First-principles data

compound	space group	system	method	remark	result	measured
Co3PdNi3	R3	Cd substituting for Pd, 1 in 4	GGA-PBEsol	-	density of states within about 0.4 eV of the Fermi energy 1.118 states/eV per atom; degree of spin polarisation around E_F -62.70 %; net spin magnetisation per cell 28.08 μ_B; largest on-site spin moment 1.760 μ_B	-
perovskite LaVO3	Pnma	-	HSE	not the ground state	largest on-site spin moment 1.606 μ_B	ordered moment = 1.3 μB (for V, roughly, by neutron scattering)